DFT results

crystal & symmetry & case & method & remark & result & lab value \\
\hline
hexagonal ReVS₄ & P-6m2, hexagonal & - & DFT-LDA & - & density of states within about 0.2 eV of the Fermi energy 0.935 states/eV per atom & - \\
monoclinic Ag$_2$GaAlO$_4$ & C2/m & at 20 GPa & mBJ & - & electron band mass 0.40 m0 & - \\
trigonal WReSeTe$_3$ & P3m1 & - & rev-vdW-DF2 & - & density of states within about 0.2 eV of the Fermi energy 0.541 states/eV per atom & - \\
As2Te3 & - & sheet & GLLB-SC & - & directionally averaged hole effective mass (harmonic mean) 0.255 m0 & - \\
rhombohedral PtNi & R$\bar{3}$m & on the lattice of PtCu & optB88-vdW & - & magnetic moment 0.51 Bohr magnetons per atom & unstrained Ni0.5Pt0.5 (alloy, Fm-3m): saturation moment per atom = 0.22 μB (average moment per atom) \\
purple plague (AuAl$_2$) & - & +1% uniaxial strain along [111], other dimensions held & r2SCAN meta-GGA & - & frequency of the lowest Γ-point optical mode (negative values denote imaginary frequencies) 223.5 cm^-1 & - \\
trigonal Ge$_2$SbInTe$_5$ & P3m1 & +1.2% biaxial strain in the (0001) plane & rVV10 & - & atomic volume 31.5 Å³ per atom & - \\
monoclinic CaHfNi$_4$Si$_4$ & C2/m & +1% uniaxial strain along [100] & DFT (PBEsol) & - & density of states within about 0.2 eV of the Fermi energy 0.630 states/eV per atom; strain energy 0.722 meV per atom; uniaxial stress σ (positive in tension) 1.690 GPa & - \\
AlB3N2Sb2 & Pmm2 & - & DFT-LDA & - & density of states within about 0.2 eV of the Fermi energy 0.325 states/eV per atom & - \\
Ba2HfTiO6 & P4/mmm & at 8 GPa & DFT (PBE) & - & a-axis lattice constant 5.727 Å; lattice parameter c 4.083 Å; calculated density 7.402 g cm⁻³; mean nearest-neighbour distance 2.169 Å; mean distance d$_{avg}$ of the 6 nearest atoms from the Hf site 2.069 Å & - \\
BAl3N4 & Pm & - & GW (G₀W₀@PBE) & - & calculated electronic band gap 5.78 eV & - \\
monoclinic BiSeS & C2/m & - & PBE+D3(BJ) & - & enthalpy of formation -0.37 eV atom⁻¹ & - \\
monoclinic InGa$_2$AlSb$_4$ & Cm & - & PET-OMat-S (machine-learned potential) & - & atomic volume 31.7 Å³ per atom & - \\
trigonal Pb$_8$C$_7$Ge & P3m1 & - & SCAN & - & density of states within about 0.4 eV of the Fermi energy 0.185 states/eV per atom & - \\
tetragonal SrAl$_2$HfO$_6$ & P4/mmm & at 6 GPa & PBE0@PBE & - & calculated electronic band gap 4.63 eV & - \\
tetragonal NaGa$_4$ & I4/mmm & -0.5% uniaxial strain along [001] & DFT (PBEsol) & without LO-TO splitting & highest optical phonon frequency at Γ 252 cm^-1 & - \\